Ca2Sb2O7 (Imma) / r2SCAN / V/N: 12.7 A^3/atom; vs experiment: Ca2Sb2O7 (Fd-3m): volume 12.27 Å³/atom (diffraction)
NaNO$_3$(10-11) covered by ferroelectric orthorhombic ZrO$_2$(210) / r²SCAN+rVV10 with HSE06 band edges / valence band discontinuity ΔE$_v$ (positive if higher in the film): 0.752 eV / conduction band discontinuity ΔE$_c$ (positive if higher in the film): 1.12 eV
LuRh$_2$(111) deposited on TiAl(001) / r²SCAN+rVV10 / work of separation per unit area: 5.17 J m-2 / minimum interfacial distance: 2.29 angstrom / ΔΦ (film relative to the substrate): 0.531 eV
hexagonal La(0001) deposited on BaF$_2$(111) / r²SCAN+rVV10 (remark: this method failed a lab check: work of separation) / work of separation per unit area: 0.524 J m-2
Al on BAs(110) / r²SCAN with HSE06 band edges (remark: this method failed a lab check: a barrier's change between two contacts on one III–V crystal; this method failed a lab check: a barrier's change between two nitrides or other such compounds on Si or Ge) / electron barrier height: 1.57 eV / hole barrier height: 0.196 eV
Ag$_3$Sn(001) deposited on MgSb$_2$O$_6$(100) / r²SCAN+rVV10 (remark: this method failed a lab check: work of separation) / work of separation per unit area: 1.20 J m-2
Rb$_2$PtC$_2$(10-10) covered by CaF$_2$(110) / r²SCAN+rVV10 with HSE06 band edges / valence band discontinuity ΔE$_v$ (positive if higher in the film): -5.22 eV / conduction band discontinuity ΔE$_c$ (positive if higher in the film): 2.79 eV
Rh(001) on top of CaSnO$_3$(001) (orthorhombic perovskite structure) / r²SCAN+rVV10 / film–substrate separation: 1.89 angstrom